r2SCAN meta-GGA predicts that SnZr3 (Cmcm) has a density of states N(E) averaged over approximately E_F ± 0.2 eV of 0.709 states/eV per atom.
DFT-LDA predicts that Pt3Cu3Rh2 (C222) (on the lattice of Rh2Ir3Pt3) has a density of states N(E) averaged over approximately E_F ± 0.2 eV of 1.364 states/eV per atom.
r2SCAN meta-GGA gives ordered K2Na0.25Li0.75As (Imm2) (on the lattice of K8NaLi3P4) an average nearest-neighbor distance of 3.064 Å and an avg. 1NN shell distance (As site) of 3.072 Å.
HSE03 gives BaSi2 (P4332) a calculated E_gap of 0.3 eV. When BaSi2 (Pnma) is measured, the band gap is 1.24 eV (diffuse reflectance).
r2SCAN meta-GGA gives TiTa2Sr3O9 (P-3m1) (-1.6% uniaxial strain along [11-20]) a mean lateral strain ε_lat of 0.476 %.
r2SCAN meta-GGA predicts that CoNi2Ge (F-43m) has a mean atomic volume of 11 Å³ per atom.
r²SCAN+rVV10 gives ordered AsGaS1.5Te1.5 (R3m) (+1% biaxial strain in the (0001) plane, other dimensions held) (remark: doubtful: the average over energy may be far from the value at the Fermi level itself, and can even change the other way) a density of states N(E) averaged over approximately E_F ± 0.2 eV of 0.108 states/eV per atom.
r2SCAN meta-GGA predicts that Cd3Sn2SeTe4 (I4mm) has a density of states N(E) averaged over approximately E_F ± 0.2 eV of 0.170 states/eV per atom.